Computed values

According to r²SCAN, PdTeI (P42/mmc) has a Drude plasma frequency of 3.9 eV, a square root of the mean-square Fermi velocity of 0.85 ×10⁶ m/s, a density of states at the Fermi level for both spins of 0.25 per eV per atom, a λ of 0.59, an electron-phonon coupling parameter for transport of 0.95 and a phonon energy at 50% of the integrated transport EPC strength λ_tr of 6.1 meV.
At the r²SCAN level, Y3MgIn2 (Cmmm) shows a Drude plasma frequency of 3.0 eV, a square root of the mean-square Fermi velocity of 0.41 ×10⁶ m/s, a density of states at the Fermi level for both spins of 0.57 per eV per atom, a λ of 0.22, an electron-phonon coupling parameter for transport of 0.27 and a phonon energy at 50% of the integrated transport EPC strength λ_tr of 12 meV.
According to r²SCAN, A15 V3Ir (Pm-3n) has a Drude plasma frequency of 4.0 eV, a square root of the mean-square Fermi velocity of 0.44 ×10⁶ m/s, a density of states at the Fermi level for both spins of 0.42 per eV per atom, a λ of 0.23, an electron-phonon coupling parameter for transport of 0.24 and a phonon energy at 50% of the integrated transport EPC strength λ_tr of 28 meV.
According to PBEsol+SOC, rocksalt cadmium telluride (Fm-3m) has a Drude plasma frequency of 4.2 eV, a square root of the mean-square Fermi velocity of 0.54 ×10⁶ m/s, a density of states at the Fermi level for both spins of 0.61 per eV per atom, a λ of 1.01, an electron-phonon coupling parameter for transport of 2.13 and a phonon energy at 50% of the integrated transport EPC strength λ_tr of 5.6 meV.
At the r²SCAN level, TbNiAl (P-62m) shows a Drude plasma frequency of 3.7 eV, a square root of the mean-square Fermi velocity of 0.35 ×10⁶ m/s, an electron–phonon coupling-weighted log-average phonon energy ħω_log of 14 meV, a coupling-weighted RMS phonon energy of 18 meV, a λ⟨(ħω)²⟩ of 150 meV² and a phonon energy at which the cumulative electron-phonon coupling λ(ω) reaches half its total of 13 meV.
At the PBEsol+SOC level, Ta5Sb4 (I4/m) shows a Drude plasma frequency of 2.5 eV, a square root of the mean-square Fermi velocity of 0.34 ×10⁶ m/s, an electron–phonon coupling-weighted log-average phonon energy ħω_log of 13 meV, a coupling-weighted RMS phonon energy of 16 meV, a λ⟨(ħω)²⟩ of 67 meV² and a phonon energy at which the cumulative electron-phonon coupling λ(ω) reaches half its total of 13 meV.
At the r²SCAN level, CaCuIn2 (Cmcm) shows a Drude plasma frequency of 4.5 eV, a square root of the mean-square Fermi velocity of 0.78 ×10⁶ m/s, an electron–phonon coupling-weighted log-average phonon energy ħω_log of 11 meV, a coupling-weighted RMS phonon energy of 14 meV, a λ⟨(ħω)²⟩ of 49 meV² and a phonon energy at which the cumulative electron-phonon coupling λ(ω) reaches half its total of 11 meV.
According to r²SCAN, Rh2GeAs (Pmc21) has a Drude plasma frequency of 3.6 eV, a square root of the mean-square Fermi velocity of 0.69 ×10⁶ m/s, a density of states at the Fermi level for both spins of 0.16 per eV per atom, a λ of 0.24, an electron-phonon coupling parameter for transport of 0.27 and a phonon energy at 50% of the integrated transport EPC strength λ_tr of 13 meV.
At the r²SCAN level, LaRh2Si2 (I4/mmm) shows a plasma frequency along the a axis of 3.4 eV and a Drude plasma energy ħω_p in the c direction of 5.2 eV.
According to r²SCAN, Pt2Te3 (R-3m) has a Drude plasma frequency of 3.2 eV, a square root of the mean-square Fermi velocity of 0.60 ×10⁶ m/s, a density of states at the Fermi level for both spins of 0.27 per eV per atom, a λ of 0.26, an electron-phonon coupling parameter for transport of 0.24 and a phonon energy at 50% of the integrated transport EPC strength λ_tr of 12 meV.
According to r²SCAN, ZrCu2Zn3 (P6/mmm) has a Drude plasma frequency of 4.6 eV, a square root of the mean-square Fermi velocity of 0.62 ×10⁶ m/s, a density of states at the Fermi level for both spins of 0.30 per eV per atom, a λ of 0.49, an electron-phonon coupling parameter for transport of 0.48 and a phonon energy at 50% of the integrated transport EPC strength λ_tr of 9.7 meV.
At the r²SCAN level, Pr3Ni4Ge4 (Immm) shows a plasma frequency along the a axis of 4.2 eV, an ω_p (E ∥ b) of 3.8 eV and a Drude plasma energy ħω_p in the c direction of 2.8 eV.
According to PBEsol+SOC, zirconium tin carbide MAX phase has a Drude plasma frequency of 4.7 eV, a square root of the mean-square Fermi velocity of 0.55 ×10⁶ m/s, an electron–phonon coupling-weighted log-average phonon energy ħω_log of 21 meV, a coupling-weighted RMS phonon energy of 31 meV, a λ⟨(ħω)²⟩ of 430 meV² and a phonon energy at which the cumulative electron-phonon coupling λ(ω) reaches half its total of 23 meV.
According to r²SCAN, iridium ditelluride (IrTe2) (P-3m1) has a plasma frequency along the a axis of 5.2 eV and a Drude plasma energy ħω_p in the c direction of 3.7 eV. As measured, it has a plasma energy of 4.84 eV (roughly, in the basal plane, at 300 K, by optical reflectance, on a single crystal) and a plasma energy of 4.84 eV (single crystal, in the basal plane, 300 K, reflectance).
According to PBEsol+SOC, Hf4Al3 (P6/mmm) has a plasma frequency along the a axis of 2.8 eV and a Drude plasma energy ħω_p in the c direction of 4.6 eV.
At the r²SCAN level, iron monosilicide (FeSi) (Pm-3m) shows a Drude plasma frequency of 2.2 eV, a square root of the mean-square Fermi velocity of 0.60 ×10⁶ m/s, a density of states at the Fermi level for both spins of 0.05 per eV per atom, a λ of 0.06, an electron-phonon coupling parameter for transport of 0.07 and a phonon energy at 50% of the integrated transport EPC strength λ_tr of 15 meV.
At the r²SCAN level, SrPt5 (P6/mmm) shows a Drude plasma frequency of 4.8 eV, a square root of the mean-square Fermi velocity of 0.57 ×10⁶ m/s, an electron–phonon coupling-weighted log-average phonon energy ħω_log of 10 meV, a coupling-weighted RMS phonon energy of 12 meV, a λ⟨(ħω)²⟩ of 49 meV² and a phonon energy at which the cumulative electron-phonon coupling λ(ω) reaches half its total of 9.9 meV.
According to r²SCAN, La2O (P4/mmm) has a plasma frequency along the a axis of 5.2 eV and a Drude plasma energy ħω_p in the c direction of 5.4 eV.
At the PBEsol+SOC level, Ba2Bi3 (Immm) shows a plasma frequency along the a axis of 2.2 eV, an ω_p (E ∥ b) of 5.1 eV and a Drude plasma energy ħω_p in the c direction of 1.1 eV.
According to r²SCAN, NdRh3C (Pm-3m) has a Drude plasma frequency of 2.6 eV, a square root of the mean-square Fermi velocity of 0.54 ×10⁶ m/s, an electron–phonon coupling-weighted log-average phonon energy ħω_log of 16 meV, a coupling-weighted RMS phonon energy of 24 meV, a λ⟨(ħω)²⟩ of 130 meV² and a phonon energy at which the cumulative electron-phonon coupling λ(ω) reaches half its total of 16 meV.
According to r²SCAN, Ca6RhAg2 (P-62m) has a Drude plasma frequency of 2.6 eV, a square root of the mean-square Fermi velocity of 0.42 ×10⁶ m/s, a density of states at the Fermi level for both spins of 0.43 per eV per atom, a λ of 0.15, an electron-phonon coupling parameter for transport of 0.16 and a phonon energy at 50% of the integrated transport EPC strength λ_tr of 8.2 meV.
At the PBEsol+SOC level, Sc3PtAl3Ge2 (P-62m) shows a Drude plasma frequency of 3.0 eV, a square root of the mean-square Fermi velocity of 0.35 ×10⁶ m/s, an electron–phonon coupling-weighted log-average phonon energy ħω_log of 19 meV, a coupling-weighted RMS phonon energy of 24 meV, a λ⟨(ħω)²⟩ of 270 meV² and a phonon energy at which the cumulative electron-phonon coupling λ(ω) reaches half its total of 23 meV.
At the PBEsol+SOC level, TaW3 (Immm) shows a Drude plasma frequency of 6.4 eV, a square root of the mean-square Fermi velocity of 0.81 ×10⁶ m/s, a density of states at the Fermi level for both spins of 0.39 per eV per atom, a λ of 0.17, an electron-phonon coupling parameter for transport of 0.17 and a phonon energy at 50% of the integrated transport EPC strength λ_tr of 20 meV.
According to r²SCAN, Y4Ru3Zn (P4/mmm) has a plasma frequency along the a axis of 4.0 eV and a Drude plasma energy ħω_p in the c direction of 5.1 eV.
According to r²SCAN, LaZn2 (Imma) has a Drude plasma frequency of 3.7 eV, a square root of the mean-square Fermi velocity of 0.35 ×10⁶ m/s, an electron–phonon coupling-weighted log-average phonon energy ħω_log of 9.1 meV, a coupling-weighted RMS phonon energy of 11 meV, a λ⟨(ħω)²⟩ of 120 meV² and a phonon energy at which the cumulative electron-phonon coupling λ(ω) reaches half its total of 9.2 meV.
According to r²SCAN, NaCl-type indium monotelluride has a Drude plasma frequency of 6.6 eV, a square root of the mean-square Fermi velocity of 1.08 ×10⁶ m/s, an electron–phonon coupling-weighted log-average phonon energy ħω_log of 8.2 meV, a coupling-weighted RMS phonon energy of 9.4 meV, a λ⟨(ħω)²⟩ of 70 meV² and a phonon energy at which the cumulative electron-phonon coupling λ(ω) reaches half its total of 9.6 meV.
At the r²SCAN level, YMgAg (P-62m) shows a plasma frequency along the a axis of 3.3 eV and a Drude plasma energy ħω_p in the c direction of 4.8 eV.
At the r²SCAN level, HfNiCuSi2 (I-4m2) shows a plasma frequency along the a axis of 4.4 eV and a Drude plasma energy ħω_p in the c direction of 4.3 eV.
At the PBEsol+SOC level, V2WMo2 (R-3m) shows a Drude plasma frequency of 6.1 eV, a square root of the mean-square Fermi velocity of 0.60 ×10⁶ m/s, a density of states at the Fermi level for both spins of 0.58 per eV per atom, a λ of 0.25, an electron-phonon coupling parameter for transport of 0.25 and a phonon energy at 50% of the integrated transport EPC strength λ_tr of 28 meV.
According to PBEsol+SOC, Ta3W (Immm) has a Drude plasma frequency of 6.8 eV, a square root of the mean-square Fermi velocity of 0.57 ×10⁶ m/s, an electron–phonon coupling-weighted log-average phonon energy ħω_log of 15 meV, a coupling-weighted RMS phonon energy of 16 meV, a λ⟨(ħω)²⟩ of 140 meV² and a phonon energy at which the cumulative electron-phonon coupling λ(ω) reaches half its total of 16 meV.
According to r²SCAN, Sc6S5 (C2/m) has a Drude plasma frequency of 2.4 eV, a square root of the mean-square Fermi velocity of 0.30 ×10⁶ m/s, a density of states at the Fermi level for both spins of 0.47 per eV per atom, a λ of 0.36, an electron-phonon coupling parameter for transport of 0.37 and a phonon energy at 50% of the integrated transport EPC strength λ_tr of 21 meV.
According to r²SCAN, MgPd5Zn2 (I4/mmm) has a plasma frequency along the a axis of 4.1 eV and a Drude plasma energy ħω_p in the c direction of 3.9 eV.